Computed values

- FrCdI3 (Pm-3m): r2SCAN V/N 43.1 Å³/atom
- LaCo2SiGe (I4mm): HSE06 V/N 16.2 Å³/atom
- β-NNb2: r2SCAN V/N 13.5 Å³/atom
- AgCa8Cu3 (P422): PBEsol V/N 27.9 Å³/atom
- Al2As3GaInSb (Cm): PBEsol V/N 25.5 Å³/atom
- Cr2Mn (Cmcm): MEAM (force field) V/N 12.2 Å³/atom
- SnPbTe2 (R-3m): PET-OMat-S (machine-learned potential) V/N 34.2 Å³/atom
- Cu3Se2 (R32): PBEsol V/N 16.2 Å³/atom [experiment: Cu3Se2 (P-421m): volume 17.54 Å³/atom (diffraction)]
- AlC2O6Rb (R-3): HSE06 V/N 12.3 Å³/atom
- MoRhP (P-62m): r2SCAN V/N 13.6 Å³/atom
- NbPtSe6Ti (P3m1): r2SCAN+D3(BJ) V/N 22.0 Å³/atom
- CIr3Sc (Pm-3m): r2SCAN V/N 14.0 Å³/atom
- β-Lu2O7Si2, -3% (100) biaxial strain: PET-MAD-S 1.6 (machine-learned potential) V/N 12.0 Å³/atom [experiment: unstrained Lu2O7Si2 (C2/m): volume 12.51 Å³/atom (293 K, diffraction)]
- CuGa2HfPd (I-4m2): BEEF-vdW V/N 16.6 Å³/atom
- CdCu4MgO6 (Pmm2): HSE06 V/N 10.9 Å³/atom
- AsIn3Te4Zn (P1): PET-OMat-S+D3(BJ) (machine-learned potential) V/N 31.9 Å³/atom
- C3Mo2Ti2 (C2/m): HSE06 V/N 11.1 Å³/atom
- B2CaO6Zr (R-3c): LDA V/N 11.0 Å³/atom
- Se2Ti (Pbcn), -2.4% (001) biaxial strain: GFN1-xTB (tight binding) (remark: doubtful: it relaxed to a cell whose proportions differ from the given one's by over 8%) V/N 19.3 Å³/atom [experiment: unstrained Se2Ti (P-3m1): volume 21.60 Å³/atom (diffraction)]
- AgPt2Sc (P4/mmm): r2SCAN V/N 16.3 Å³/atom
- CuSiY (P-62m): HSE06 V/N 18.2 Å³/atom [experiment: CuSiY (P63/mmc): volume 18.49 Å³/atom (diffraction)]
- AuC2Nb4S (P-6m2): MACE-MPA-0 (machine-learned potential) V/N 14.6 Å³/atom
- AgAlHgTe3 (Cm): HSE06 V/N 32.3 Å³/atom
- BaCuO4 (P-1): HSE06 V/N 14.5 Å³/atom